First-principles data

r2SCAN predicts that TiPd2Ag4 [C2/m] (at 5 GPa) has a volume per atom of 15.8 Å^3/atom. LDA predicts that HfFe2B2 [I4/mmm] has a volume per atom of 9.8 Å^3/atom. In experiments on AuCl3 (P21/c), the volume is 26.81 Å³/atom (diffraction). PET-MAD-S 1.6+D3(BJ) (machine-learned potential) predicts that gold(III) chloride [P21/c] has a volume per atom of 25.6 Å^3/atom. PBEsol gives BaCoC2O6 [R-3m] (ferromagnetic configuration) a volume per atom of 11.9 Å^3/atom. As measured, unstrained NbCo2 (Fd-3m) has a volume of 12.95 Å³/atom (diffraction). r2SCAN gives C15 NbCo2 [Fd-3m] (-3.6% strain applied along the [111] axis) a volume per atom of 12.2 Å^3/atom. PBEsol predicts that Nb5Ru [P4/mmm] ((001) biaxial strain, ε = -1%) has a volume per atom of 16.5 Å^3/atom. r2SCAN predicts that Cd4SnSe2Te3 [Imm2] has a volume per atom of 26.8 Å^3/atom. r2SCAN predicts that VGaF3 [Pm-3m] has a volume per atom of 13.9 Å^3/atom. Experiment gives LaSb (Fm-3m) a volume of 33.93 Å³/atom (diffraction). optB86b-vdW predicts that LaSb [P4/mmm] has a volume per atom of 30.5 Å^3/atom. PBEsol predicts that BaAgN [C2/c] (-1.2% uniaxial strain along [010]) has a volume per atom of 21.9 Å^3/atom. SevenNet-l3i5 (machine-learned potential) predicts that PbCdSe2 [P3m1] (pressure: 8 GPa) has a volume per atom of 28.8 Å^3/atom. HSE06 predicts that Sr4SeTe3 [Cmmm] (+1.2% uniaxial strain along [100]) has a volume per atom of 36.0 Å^3/atom. PBEsol gives Sc2SO5 [P1] (pressure: 5 GPa) a volume per atom of 11.4 Å^3/atom. PBEsol predicts that Y2TaCo2 [Immm] has a volume per atom of 18.6 Å^3/atom. PBEsol gives LaNi2GeSb [P4/nmm] a volume per atom of 18.1 Å^3/atom. SCAN+rVV10 gives Mg2AlBiO6 [R3] a volume per atom of 10.5 Å^3/atom. rVV10 predicts that W2VSe4Te2 [P3m1] ((0001) biaxial strain, ε = -1%) has a volume per atom of 23.1 Å^3/atom. PBEsol gives Co7Ni2Cu [P3m1] (-3.6% strain applied along the [0001] axis) a volume per atom of 10.3 Å^3/atom. When IrGa (Pm-3m) is measured, the volume is 13.55 Å³/atom (diffraction). r2SCAN predicts that IrGa [P21/c] has a volume per atom of 14.2 Å^3/atom. As measured, unstrained CdO (Fm-3m) has a volume of 12.94 Å³/atom (diffraction). SevenNet-l3i5 (machine-learned potential) gives monteponite (cadmium oxide) ((001) biaxial strain, ε = +0.8%) a volume per atom of 13.8 Å^3/atom. PBEsol gives Hg3S2Te [P63mc] a volume per atom of 28.4 Å^3/atom. MACE-MPA-0 (machine-learned potential) predicts that TiNi2B4 [Immm] has a volume per atom of 8.2 Å^3/atom. LDA predicts that InGeS3 [P-31m] has a volume per atom of 21.3 Å^3/atom. r2SCAN gives AgMnTiS4 [Imma] (-3% biaxial strain in the (001) plane) a volume per atom of 19.2 Å^3/atom.